Relaxed structures from a DFT study of rutile GeO2 (P42/mnm) with H on 1.04% of the O sites (7.5×10²⁰ cm⁻³); periodic array of neutral dopants, at the undoped r2SCAN lattice

They can include metastable forms, forms that only their symmetry keeps from distorting, and reference structures, such as a clean host or a free molecule. Many lattices were held, and may come from another functional.

A doped cell (48 Ge, 1 H and 95 O atoms), relaxed in r2SCAN on the undoped crystal's lattice:
144
Lattice="8.8233 0 8.6103 0 8.8233 8.6103 0 -8.8233 8.6103" pbc="T T T"
Ge 0.008 0.008 2.868
O 1.355 1.355 2.86
Ge 2.203 -2.207 4.303
O 0.859 -0.855 4.299
O 3.554 0.86 4.307
Ge 2.206 2.206 4.318
O 0.86 3.554 4.307
Ge 0 -4.416 5.736
O 1.348 -3.074 5.741
O 3.061 -1.351 5.738
Ge 0.001 0.001 5.741
Ge 4.411 -0.003 5.742
O 1.347 1.347 5.742
O 0.859 -5.3 7.193
O 3.552 -3.559 7.173
Ge 2.204 -2.206 7.174
O 0.857 -0.86 7.175
O 5.267 -0.869 7.176
O 3.557 0.857 7.176
Ge 2.206 2.206 7.178
O 0.857 3.557 7.176
H 1.436 -7.387 8.61
O 3.064 -5.759 8.61
Ge 4.42 -4.403 8.61
O 1.35 -3.072 8.61
O 5.748 -3.075 8.61
O 3.063 -1.354 8.61
O 7.429 -1.394 8.61
Ge 8.698 -0.126 8.61
Ge 0.001 0.001 8.61
Ge 4.407 -0.005 8.61
O 1.348 1.348 8.61
O 5.771 1.338 8.61
O 3.065 3.065 8.61
Ge 4.411 4.411 8.61
O 1.338 5.771 8.61
O 0.859 -5.3 10.028
O 3.552 -3.559 10.048
Ge 2.204 -2.206 10.046
O 0.857 -0.86 10.046
O 5.267 -0.869 10.045
O 3.557 0.857 10.045
O 8.008 0.881 10.01
Ge 2.206 2.206 10.042
Ge 6.611 2.219 10.041
O 0.857 3.557 10.045
O 5.268 3.555 10.045
O 3.555 5.268 10.045
Ge 2.219 6.611 10.041
O 0.881 8.008 10.01
Ge 2.243 -6.58 10.071
Ge 6.588 -2.236 10.064
O 3.071 -5.752 11.493
Ge 0 -4.416 11.484
Ge 4.415 -4.408 11.487
O 1.348 -3.074 11.479
O 5.756 -3.067 11.497
O 3.061 -1.351 11.482
O 7.479 -1.344 11.465
Ge 0.001 0.001 11.48
Ge 4.411 -0.003 11.478
O 1.347 1.347 11.478
O 5.774 1.338 11.47
O 3.064 3.064 11.477
O 7.482 3.057 11.476
Ge 4.413 4.413 11.48
O 1.338 5.774 11.47
O 5.762 5.762 11.477
O 3.057 7.482 11.476
Ge 6.616 -6.62 12.917
O 5.27 -5.272 12.921
O 3.552 -3.553 12.921
O 7.966 -3.553 12.915
Ge 2.203 -2.207 12.917
Ge 6.626 -2.198 12.922
O 0.859 -0.855 12.921
O 5.27 -0.858 12.915
O 3.554 0.86 12.914
O 7.969 0.859 12.909
Ge 2.206 2.206 12.902
Ge 6.616 2.203 12.913
O 0.86 3.554 12.914
O 5.27 3.552 12.91
O 3.552 5.27 12.91
O 7.966 5.27 12.916
O 5.27 7.966 12.916
Ge 4.408 0 14.347
O 3.071 3.071 14.338
O 7.472 3.061 14.348
Ge 4.415 4.415 14.344
O 5.756 5.756 14.334
O 5.774 -7.485 14.36
O 3.064 -5.759 14.354
O 7.482 -5.766 14.355
Ge 4.413 -4.41 14.351
O 5.762 -3.061 14.353
O 1.338 -3.049 14.36
O 3.057 -1.341 14.355
O 7.478 -1.345 14.354
Ge 0.008 0.008 14.353
O 5.75 1.348 14.351
O 1.355 1.355 14.361
Ge 8.82 4.411 14.353
O 8.008 -7.943 15.821
Ge 6.611 -6.604 15.79
O 5.268 -5.268 15.786
O 3.555 -3.555 15.786
O 7.974 -3.559 15.783
Ge 2.219 -2.212 15.79
Ge 6.618 -2.206 15.786
O 0.881 -0.815 15.821
O 5.264 -0.85 15.783
O 3.524 0.859 15.803
O 7.963 0.857 15.785
Ge 2.243 2.243 15.76
Ge 6.617 2.204 15.785
O 5.264 3.552 15.783
O 7.955 5.267 15.786
Ge 6.588 6.588 15.767
O 7.471 -5.747 17.221
Ge 8.82 -4.403 17.221
O 5.76 -3.063 17.221
O 3.076 -1.353 17.221
O 7.473 -1.35 17.221
Ge 4.42 -0.003 17.221
O 5.751 1.35 17.221
O 7.469 3.062 17.221
Ge 8.818 4.407 17.221
O 3.524 0.859 18.638
O 7.974 -3.559 18.658
Ge 6.618 -2.206 18.655
O 5.264 -0.85 18.658
O 7.963 0.857 18.656
Ge 6.617 2.204 18.656
O 5.264 3.552 18.658
O 7.955 5.267 18.655
O 7.478 -1.345 20.087
Ge 4.408 0 20.094
O 5.75 1.348 20.09
O 7.472 3.061 20.093
Ge 8.82 4.411 20.088
Ge 6.626 -2.198 21.519
O 7.969 0.859 21.532
O 7.479 -1.344 22.976
